Calculated properties

Task: estimate the DFT (PBE) result for a neutral Bi vacancy in Bi2O2Se [I4/mmm] (25-atom cell) (remark: doubtful: the moment doesn't fit the electron count, so bands are partly filled on this k-mesh).
Answer: net spin moment of the cell 1.444 μB and largest spin moment on one atom 0.111 μB

Q: What does PBE+D3(BJ) give for NiBr2 [R-3m]?
A: The largest spin moment on one atom is 1.367 μB.
Measurements on it find an ordered moment of 2 μB (for Ni).

Q: What does HSE06@PBE give for a (10-10) film of GaN (about 14 Å thick, with In for the outermost Ga)?
A: The electron affinity is 3.98 eV.

Task: estimate the PET-OMat-S (machine-learned potential) result for Sn8AuPt [C222].
Answer: bulk modulus 50 GPa

Task: estimate the MACE-MPA-0 (machine-learned potential) result for InGa4P5 [R3m].
Answer: bulk modulus 76 GPa

Task: estimate the PW91 result for the (11-20) surface plane of Pb3Ge2Si [P3m1] (6.8 Å film).
Answer: density of states within about 0.2 eV of the Fermi level 0.402 states/eV per atom

Q: What does DFT (LDA) give for the (100) surface of tetragonal ZrOS [P4/nmm] (5.4 Å film)?
A: The electron affinity is 4.40 eV.

Task: estimate the DFT (PBE) result for NaAgSc2TeSe3 [Pmmm].
Answer: energy of formation -1.05 eV per atom

Q: What does DFT (r2SCAN) give for SnO [Pmn2_1]?
A: The computed smallest direct gap is 2.329 eV.
In experiments on SnO (P4/nmm), the smallest direct gap is 2.5 eV.

Q: What does DFT (r2SCAN) give for the (11-20) surface plane of ordered Cd0.25Hg0.25Zn0.5S [P3m1] (3.9 Å film)?
A: The ionization potential is 6.34 eV.

Q: What does HSE06@PBE give for the (110) surface plane of ZnBeO2 [I-42d] (4.6 Å film)?
A: The ionization potential is 7.65 eV.

Task: estimate the DFT (PBEsol) result for the (10-10) surface plane of wurtzite AlP [P6_3mc] (16.7 Å film).
Answer: surface energy 0.87 J/m²

Q: What does DFT (r2SCAN) give for the (001) surface plane of pyrite-type NiP2 (13.5 Å film) (remark: doubtful: it includes the strain energy of another functional's geometry)?
A: The surface energy is 1.21 J/m².

Task: estimate the DFT (LDA) result for Mg3Se2S [Cmc21].
Answer: hole mass (harmonic mean over directions) 0.581 m_e

Task: estimate the DFT (PBEsol) result for the (100) surface of Ca2CuO2Cl2 [I4/mmm] (7.7 Å film).
Answer: surface energy 0.77 J/m²

Q: What does DFT (PBEsol) give for substitutional sulfur on the phosphorus site (SP) in a sheet of BiAgPCl (under +1% of biaxial strain in its plane, 11.1% S)?
A: The height between the outermost atoms is 4.566 Å, the mean distance from the doped site to its 6 nearest neighbours is 2.788 Å and the change in area per atom is 0.000 %.